Simulation summary

According to r2SCAN meta-GGA, LiInOTe (Pmm2) (-2.25% biaxial strain in the (001) plane) (remark: doubtful: it relaxed to a cell whose proportions differ from the given one's by over 8%) has a density of states within about 0.2 eV of the Fermi level of 0.207 states/eV per atom, a mean Fermi velocity of 4.477 10⁵ m/s, an energy relative to the unstrained cell of 2.596 meV/atom and a mean in-plane stress, positive in tension of -0.885 GPa.

At the r2SCAN+rVV10 level, SnZnSe2 (#74) shows a density of states within about 0.2 eV of the Fermi level of 0.192 states/eV per atom.

According to DFT (PBEsol), ZnAu7 (#10) (-0.75% [010] uniaxial strain) has a density of states within about 0.2 eV of the Fermi level of 0.293 states/eV per atom, an energy relative to the unstrained cell of 0.352 meV/atom and a uniaxial stress, positive in tension of -0.746 GPa.

At the DFT (PBEsol) level, CaIn2 (P63/mmc) (+1.5% biaxial strain in the (10-10) plane, other dimensions held) shows a density of states within about 0.2 eV of the Fermi level of 0.176 states/eV per atom, an energy relative to the unstrained cell of 3.513 meV/atom and a mean in-plane stress, positive in tension of 1.416 GPa.

According to PBE+D3(BJ), Na2CdPb (F-43m) has a density of states within about 0.2 eV of the Fermi level of 0.183 states/eV per atom.

According to r2SCAN meta-GGA, cubic antiperovskite ZnFe3C has a density of states within about 0.2 eV of the Fermi level of 0.765 states/eV per atom, a spin polarisation near the Fermi level of -61.62 % and a largest spin moment on one atom of 2.410 μB.

According to r2SCAN+rVV10, body-centered cubic gold has a density of states within about 0.2 eV of the Fermi level of 0.270 states/eV per atom, a mean Fermi velocity of 14.73 10⁵ m/s, an elastic constant C11 of 157.1 GPa, an elastic constant C12 of 166.9 GPa and an elastic constant C44 of 62.10 GPa.

At the r2SCAN meta-GGA level, CuCoTi2 (#11) shows a density of states within about 0.2 eV of the Fermi level of 0.988 states/eV per atom.

At the DFT (PBE) level, ordered ReS1.5Se0.5 (#156) shows a density of states within about 0.2 eV of the Fermi level of 0.770 states/eV per atom.

According to r2SCAN meta-GGA, half-Heusler BiPtLu (#216) has a density of states within about 0.2 eV of the Fermi level of 0.050 states/eV per atom.

According to r2SCAN+rVV10, InB2N2Sb (#156) (under 1.5 GPa pressure) has a density of states within about 0.2 eV of the Fermi level of 0.123 states/eV per atom.

According to SCAN, TlPd5As (#123) (+1% [100] uniaxial strain) has a density of states within about 0.2 eV of the Fermi level of 0.154 states/eV per atom.

At the DFT (PBEsol) level, Hf2NbMoN4 (P-6m2) (+1% biaxial strain in the (0001) plane) shows a density of states within about 0.2 eV of the Fermi level of 0.446 states/eV per atom, an energy relative to the unstrained cell of 3.912 meV/atom and a mean in-plane stress, positive in tension of 5.841 GPa.

At the DFT (PBE) level, WC-type molybdenum monophosphide ((0001) plane strained biaxially by -1.6%) shows a density of states within about 0.2 eV of the Fermi level of 0.370 states/eV per atom, a mean Fermi velocity of 6.472 10⁵ m/s, an energy relative to the unstrained cell of 9.177 meV/atom and a mean in-plane stress, positive in tension of -6.283 GPa.

According to DFT (PBE), WPt (Pmma) (on the lattice of WAg) has a density of states within about 0.2 eV of the Fermi level of 0.651 states/eV per atom and a mean Fermi velocity of 4.124 10⁵ m/s.

At the DFT-LDA level, Ge2Al2S5 (P-3m1) (remark: doubtful) shows a density of states within about 0.2 eV of the Fermi level of 0.054 states/eV per atom.

Experimentally, unstrained Mn2LaSi2 (I4/mmm) has an ordered moment of 2.74 μB (for Mn, 4.2 K, neutron powder diffraction). At the MS2 level, Mn2LaSi2 (#139) (+4.5% [110] uniaxial strain) shows a density of states within about 0.2 eV of the Fermi level of 0.543 states/eV per atom, a spin polarisation near the Fermi level of -38.44 % and a largest spin moment on one atom of 2.114 μB.

According to LAK, Nb2CSn MAX phase (#194) has a density of states within about 0.2 eV of the Fermi level of 0.408 states/eV per atom.

At the optB86b-vdW level, AlFeBi2O6 (#123) shows a density of states within about 0.2 eV of the Fermi level of 0.308 states/eV per atom and a spin polarisation near the Fermi level of -58.87 %.

At the SCAN level, Pd4Au (#166) shows a density of states within about 0.2 eV of the Fermi level of 1.563 states/eV per atom.

At the DFT (PBEsol) level, hcp elemental rhodium (under 3 GPa pressure) shows a density of states within about 0.2 eV of the Fermi level of 1.589 states/eV per atom and a mean Fermi velocity of 3.959 10⁵ m/s.

Experimentally, ZrN (Fm-3m) has a shear modulus of 159 GPa (NaCl type), a Young's modulus of 510 GPa (fcc), a C11 of 471 GPa (rock salt) and a C12 of 88 GPa (295 K, neutron scattering). According to r2SCAN meta-GGA, B1 zirconium(III) nitride has a density of states within about 0.2 eV of the Fermi level of 0.323 states/eV per atom, a mean Fermi velocity of 10.50 10⁵ m/s, a shear modulus (Hill average) of 156.3 GPa, a Young's modulus (Hill average) of 391.5 GPa, an elastic constant C11 of 557.0 GPa and an elastic constant C12 of 117.2 GPa.

At the DFT (PBE) level, WTaCN (#25) shows a density of states within about 0.2 eV of the Fermi level of 0.078 states/eV per atom.

According to optB88-vdW, rock-salt TiN (Fm-3m) (+2.25% biaxial strain in the (001) plane) has a density of states within about 0.2 eV of the Fermi level of 0.460 states/eV per atom, a mean Fermi velocity of 6.527 10⁵ m/s, an energy relative to the unstrained cell of 18.09 meV/atom and a mean in-plane stress, positive in tension of 12.87 GPa.